First-principles data

PET-OMat-S (machine-learned potential) gives InTe (Fm-3m) (-3% uniaxial strain along [001]) a minimum optical phonon frequency ω_min at the Γ point (imaginary modes negative) of 49.46 1/cm.
PET-OMAD-S (machine-learned potential) gives InBPAs (Pmm2, orthorhombic) (remark: without LO-TO splitting) a top zone-centre optical mode of 632 1/cm.
DFT (PBEsol) gives delta′-LiAl3 (+0.75% uniaxial deformation along [111]) a minimum optical phonon frequency ω_min at the Γ point (imaginary modes negative) of 211.3 1/cm.
DFT-LDA gives cubic CaTiO3 (Pm-3m) a calculated Eg of 1.84 eV. Experiment gives CaTiO3 (Pnma) a band gap of 3.49 eV.
DFT (PBE) predicts that Li2NbTaO6 (R3, rhombohedral) has a lattice parameter a of 5.250 angstrom, a length of lattice vector c of 14.45 angstrom, a mass density of 5.542 g/cm³ and a mean NN distance of 1.960 angstrom.
SevenNet-l3i5 (machine-learned potential) predicts that MgCd3ZnTe5 (Cm, monoclinic) (-2% (001) biaxial strain) has an atomic volume of 34.0 Å³ per atom.
PET-OMat-S (machine-learned potential) predicts that MnCo2Ni (Pmm2, orthorhombic) (remark: without LO-TO splitting) has a top zone-centre optical mode of 265 1/cm.
non-SCC DFTB (tight binding) predicts that beta-cristobalite SiO2 (Fd-3m, cubic) (-2.4% uniaxial deformation along [001]) has an atomic volume of 16.1 Å³ per atom. As measured, unstrained SiO2 (Fd-3m) has a volume of 15.04 Å³/atom (diffraction).
DFT (PBEsol) predicts that MoSiC2 (P6_3mc, hexagonal) (pressurized to 5 GPa) has a lattice parameter a of 3.062 angstrom, a length of lattice vector c of 11.06 angstrom, a mass density of 5.474 g/cm³, a mean NN distance of 1.912 angstrom and an avg. NN distance at the Mo site (4 neighbors) of 2.030 angstrom.
DFT (PBE) predicts that MnSiO4 (Cmmm, orthorhombic) (remark: not the ground state) has a G_Hill of 144.0 GPa, an E_VRH of 361.7 GPa, a largest local spin magnetic moment μ_spin of 2.659 μB, a polycrystalline Poisson's ratio ν (Hill average) of 0.256, a polycrystalline P-wave velocity of 9.728 km s⁻¹ and an aggregate shear-wave velocity VS of 5.572 km s⁻¹.
SevenNet-l3i5 (machine-learned potential) predicts that Cu2ZnSnO4 (P-3m1, trigonal) has an atomic volume of 13.7 Å³ per atom.
DFT (PBE) predicts that RbCuSe (F-43m, cubic) has an atomic volume of 30.1 Å³ per atom.
DFT (PBEsol) gives HfVCSi (R3m, rhombohedral) a net magnetization of 0.10 μB/atom.
revPBE+SOC predicts that a 2D form of Sb2Se2Te (remark: doubtful) has an ionization potential (IP) of 5.27 eV.
PBE+U predicts that MgCo3Ge2O8 (P-3m1, trigonal) has a net magnetization of 0.00 μB/atom.
PET-OMAD-S+D3(BJ) (machine-learned potential) predicts that TiSiO4 (Cmmm, orthorhombic) (pressurized to 5 GPa) has an atomic volume of 8.8 Å³ per atom.